First-principles data

## hexagonal MoSSe (P-6m2), neutral Mo-on-Se antisite defect, 24-atom simulation cell
rev-vdW-DF2 results
cell spin magnetic moment: 2.002 Bohr magnetons
largest atomic spin magnetic moment: 1.480 Bohr magnetons

## B2 TiZn (Pm-3m)
PBEsol results
formation energy from the elements: -0.21 eV/atom

## orthorhombic PdNiSi2 (Pmc2_1), (010) surface, slab thickness = 17.8 Å
r2SCAN results
DOS near EF (about ±0.2 eV): 0.389 states/eV per atom

## orthorhombic GeSiO4 (C222_1), (110) surface, slab thickness = 5.1 Å
PW91 results
electron affinity: 4.27 eV

## TiSnSi2O8 (P3m1)
r2SCAN results
formation energy from the elements: -2.62 eV/atom

## 4H-ZnS (P6_3mc), substitutional In impurity at the Zn site (site 1 of 2), dopant: In, 25%
PBEsol results
unit-cell edge length a: 3.825 angstrom
unit-cell edge length c: 13.41 angstrom
average of the 4 shortest interatomic distances from the doping site: 2.644 angstrom
volumetric strain based on volume per atom: 10.35 %

## HfZrGe2O8 (I-4)
r2SCAN+rVV10 results
calculated widest band gap in the vicinity of the Fermi level: 4.710 eV
calculated E_LUMO − E_HOMO: 4.710 eV

## orthorhombic PbGa2O4 (Ama2)
LDA results
remark: doubtful: it includes the strain energy of another functional's geometry
formation energy from the elements: -1.83 eV/atom

## trigonal Ta6CN2 (P312)
r2SCAN results
formation energy from the elements: -0.94 eV/atom

## orthorhombic Ti2HfCN2 (Imm2), neutral Hf-site vacancy, 30-atom simulation cell
r2SCAN results
DOS near EF (about ±0.4 eV): 0.270 states/eV per atom

## tetragonal Sr2TiSnO6 (I4/m), (100) surface, slab thickness = 8.4 Å
PBEsol results
surface energy γ: 1.16 J/m2

## C, P substitutional in a sheet, 1 in every 32 substituted
RPBE results
electron affinity: 4.17 eV

## Hf4CN2 (I4/mmm), neutral C vacancy, 35-atom cell
r2SCAN results
DOS near EF (about ±0.4 eV): 0.443 states/eV per atom

## monoclinic TiIrSi2 (P2_1/m)
PBE results
DOS near EF (about ±0.2 eV): 0.537 states/eV per atom

## wurtzite GaN (P63mc)
PBE results
average volume per atom: 11.8 A^3/atom
observed: volume 11.52 Å³/atom (diffraction)

## orthorhombic NiGe (Pnma)
LDA results
formation energy from the elements: -0.39 eV/atom